Simulation summary

Calculations on SrAg4Zn (P-6m2) (+1% biaxial strain in the (0001) plane) with rMS-RPBEl yield a volume per atom of 21.6 Å3/atom.
With vdW-DF2, we obtain for the Ni-Zn-Bi compound Ni₉ZnBi₂ (P4/mmm) a volume per atom of 14.4 Å3/atom.
With PBEsol, we obtain for CdSnZn₂Te₄ (cadmium tin zinc telluride) (C2) a volume per atom of 33.2 Å3/atom.
With MACE-MPA-0 (machine-learned potential), we obtain for Sr₃AsClBr₂ (P4/mmm) a volume per atom of 34.8 Å3/atom.
Calculations on the Fe-Cu compound FeCu (P4/mmm) with r2SCAN-L yield a volume per atom of 11.9 Å3/atom.
Calculations on GeBi2Te4 (I-4m2) with GAM yield a volume per atom of 37.3 Å3/atom. Measurements on GeBi2Te4 (R-3m) find a volume of 29.61 Å³/atom (diffraction).
With SevenNet-0 (machine-learned potential), we obtain for PtRh4 (I4/m) a volume per atom of 14.6 Å3/atom.
Calculations on HfNb3Si2Ge2 (Pm) with MACE-MPA-0 (machine-learned potential) yield a volume per atom of 16.5 Å3/atom.
Calculations on Mo3Rh (Pm-3n) with MACE-MPA-0 (machine-learned potential) yield a volume per atom of 15.4 Å3/atom.
Calculations on RbKMoCl₄Br₂ (C2) (uniaxially strained by +1.2% along [001]) with PBEsol yield a volume per atom of 28.1 Å3/atom.
Calculations on Co2Au5Si (Pbam) with PBEsol yield a volume per atom of 15.3 Å3/atom.
With rev-vdW-DF2, we obtain for Sn₄TeS₇ (R3m) a volume per atom of 23.2 Å3/atom.
Calculations on the Hf-Pt-Cu compound Hf₂Pt₃Cu₃ (Pmmm) with r2SCAN yield a volume per atom of 15.2 Å3/atom.
Calculations on TaW₂S₂Se₄ (P3m1) with r2SCAN+D3(BJ) yield a volume per atom of 20.7 Å3/atom.
With PBEsol, we obtain for the Ni-Ti compound NiTi (P3̄) (under biaxial strain of +1% in the (0001) plane) a volume per atom of 13.2 Å3/atom. Measurements on unstrained NiTi (P-3) find a volume of 13.66 Å³/atom (diffraction).
Calculations on BaSr₂SnO (barium strontium tin oxide) (P4/mmm) with r2SCAN yield a volume per atom of 29.2 Å3/atom.
With LDA, we obtain for CoNiInSb (cobalt nickel indium antimonide) (Pmma) (remark: doubtful) a volume per atom of 16.2 Å3/atom.
Calculations on CFN (I4mm) (at 4 GPa) with r2SCAN+D3(BJ) yield a volume per atom of 12.8 Å3/atom.
With PET-OMat-S (machine-learned potential), we obtain for the Hf-Zr-In compound HfZr₆In (Amm2) (uniaxially strained by -0.8% along [001]) a volume per atom of 22.8 Å3/atom.
With MACE-MPA-0 (machine-learned potential), we obtain for Mg3Y3RhCuZn (P-62c) a volume per atom of 21.8 Å3/atom.
Calculations on C₇H₆FN₃O₄S₂ (P1) (under biaxial strain of +1.2% in the (001) plane) with PET-OMAD-S+D3(BJ) (machine-learned potential) yield a volume per atom of 11.1 Å3/atom.
Calculations on BaTl₂O₄ (barium thallium oxide) (Cmcm) (uniaxially strained by +1.5% along [001]) with PBEsol yield a volume per atom of 15.6 Å3/atom.
Calculations on Cs2PbCl2At2 (I4/mmm) with SCAN yield a volume per atom of 44.7 Å3/atom.
Calculations on Ta2HfS2Se4 (P3m1) (at 4 GPa) with rev-vdW-DF2 yield a volume per atom of 20.8 Å3/atom.
Calculations on the Cu-Co-Al compound Cu₂CoAl₄ (P4/mmm) with LDA yield a volume per atom of 13.2 Å3/atom.
With PET-OMat-S (machine-learned potential), we obtain for the Cr-Fe-Ni compound Cr₂Fe₅Ni (I4/mmm) a volume per atom of 11.1 Å3/atom.
With PET-OMat-S (machine-learned potential), we obtain for CeAs5 (P21/m) a volume per atom of 23.2 Å3/atom.
With PBEsol, we obtain for Sn₂Pb₂GeSTe₄ (Imm2) (under biaxial strain of +0.5% in the (001) plane) a volume per atom of 30.3 Å3/atom.
With r2SCAN, we obtain for the Ti-Ga compound Ti₃Ga (I4/mmm) a volume per atom of 16.2 Å3/atom. In experiments on Ti3Ga (P63/mmc), the volume is 16.54 Å³/atom (diffraction).
Calculations on the Y-Ag-Cu-In compound YAgCuIn (F4̄3m) with vdW-DF3-opt1 yield a volume per atom of 19.1 Å3/atom.
With vdW-DF2, we obtain for the V-Co compound V₇Co (I4/mmm) a volume per atom of 13.5 Å3/atom.
With HSE06, we obtain for ZnAl₂SiN₄ (I4̄2m) a volume per atom of 10.3 Å3/atom.